First-principles data

r2SCAN+rVV10 predicts that orthorhombic Cs2MnSiSe4 in Fddd, No. 70 has a mean atomic volume of 33.4 Å3/atom.
r2SCAN+rVV10 predicts that rhombohedral Sr3Ca3SnS8 in R-3m, No. 166 has a mean atomic volume of 26.0 Å3/atom.
DFT-r2SCAN gives triclinic CsAg2HgF8 in P-1, No. 2 a mean atomic volume of 17.7 Å3/atom.
DFT-r2SCAN gives FrRb3Au4 in R-3m a mean atomic volume of 36.1 Å3/atom.
DFT-r2SCAN predicts that hexagonal Mn4ZnGaN2 in P-6m2, No. 187 has a mean atomic volume of 11.9 Å3/atom.
r2SCAN+rVV10 gives triclinic C26H32Cd2N6O12 in P-1, No. 2 a mean atomic volume of 9.1 Å3/atom.
DFT-r2SCAN gives orthorhombic ScZr5Al2 in Pbam, No. 55 a mean atomic volume of 21.0 Å3/atom.
DFT-r2SCAN gives Ba3Cu2O4F2 in I4/mmm a mean atomic volume of 15.6 Å3/atom.
DFT-r2SCAN gives cubic Ti3PtAl2N in Fd-3m, No. 227 a mean atomic volume of 13.7 Å3/atom.
DFT-r2SCAN gives monoclinic Rb2NpRu3O12 in P2, No. 3 a mean atomic volume of 15.2 Å3/atom.
r2SCAN+rVV10 predicts that PbGaO2Cl in P21/m has a mean atomic volume of 18.4 Å3/atom.
DFT-r2SCAN predicts that tetragonal MoNi2Ir in I-4m2, No. 119 has a mean atomic volume of 12.6 Å3/atom.
DFT-r2SCAN predicts that orthorhombic La2ScHfPt2 in Ibam, No. 72 has a mean atomic volume of 25.2 Å3/atom.
Experiment gives C2H8N4O3 (P21/c) a volume of 8.65 Å³/atom (293 K, diffraction). r2SCAN+rVV10 predicts that monoclinic C2H8N4O3 in P21/c, No. 14 has a mean atomic volume of 8.2 Å3/atom.
DFT-r2SCAN predicts that hexagonal Ba4SrRu3O12 in P63mc, No. 186 has a mean atomic volume of 14.8 Å3/atom.
DFT-r2SCAN gives Zr2Ru5SnSi2 in P4/mbm a mean atomic volume of 15.6 Å3/atom.